Simulation summary

We ran optB86b-vdW on A15 Mo3Si (Pm-3n) and found that its formation energy per atom is -0.31 eV atom⁻¹. In experiments on it, the formation enthalpy is -116.5 kJ/mol (cubic).

We ran r2SCAN0 on orthorhombic palladium disulfide and found that its formation energy per atom is -0.45 eV atom⁻¹. Experiment gives it a formation enthalpy of -78 kJ/mol (give or take 0.044, at 298 K).

We ran vdW-DF2 on monoclinic strontium monoaluminate and found that its formation energy per atom is -3.48 eV atom⁻¹. Measurements on it find a formation enthalpy of -2325 kJ/mol, or -3.442 eV/atom (298 K, Barin's thermochemical tables).

We ran B3LYP on strontium dinitrate (Pa-3) and found that its formation energy per atom is -1.06 eV atom⁻¹. Experiment gives it a formation enthalpy of -233.8 kcal/mol (298 K).

We ran DFT-r2SCAN on Cd1 Eu1 Ge1 S4 (Ama2) and found that its formation energy per atom is -1.14 eV atom⁻¹.

We ran PET-OMATPES (a learned potential that was trained on r2SCAN), at its own relaxed structure and not DFT's on Pb3 Zr5 (P6_3/mcm) and found that its formation energy per atom is -0.38 eV atom⁻¹. Measurements on it find a formation enthalpy of -404.8 kJ/mol (high-temperature direct synthesis calorimetry).

We ran r2SCANh on danburite (CaSi2B2O8) and found that its formation energy per atom is -3.02 eV atom⁻¹.

We ran HSEsol on Be4Si2O7(OH)2 (Cmc21) and found that its formation energy per atom is -2.65 eV atom⁻¹.

When Na1 P2 S6 Sm1 (P2_1/c) is calculated with DFT (LDA), the formation energy per atom is -0.98 eV atom⁻¹.

We ran revPBE+D3 on Ni2B (I4/mcm) and found that its formation energy per atom is -0.35 eV atom⁻¹. When it is measured, the formation enthalpy is -63.8 kJ/mol, or -0.22 eV/atom (tetragonal, 298 K).

When Co2 Na7 O6 (C2/c) is calculated with DFT-HSE06, the formation energy per atom is -1.38 eV atom⁻¹.

We ran r2SCAN+D4 on delafossite copper indium oxide (R-3m) and found that its formation energy per atom is -1.35 eV atom⁻¹.